Cu3Sn (Cmcm): theory against experiment

### Shear modulus
| source | value | notes |
|---|---|---|
| DFT (r2SCAN) | 48 GPa | calculated |
| expt. | 46.7 GPa | by the pulse-echo method |

### Young's modulus
| source | value | notes |
|---|---|---|
| DFT (r2SCAN) | 127 GPa | calculated |
| expt. | 123.2 GPa | by the pulse-echo method |

### Volume
| source | value | notes |
|---|---|---|
| DFT (r2SCAN) | 14.03 Å³/atom | calculated |
| expt. | 14.28 Å³/atom | 293 K, diffraction |
| expt. | 14.29 Å³/atom | 293 K, diffraction |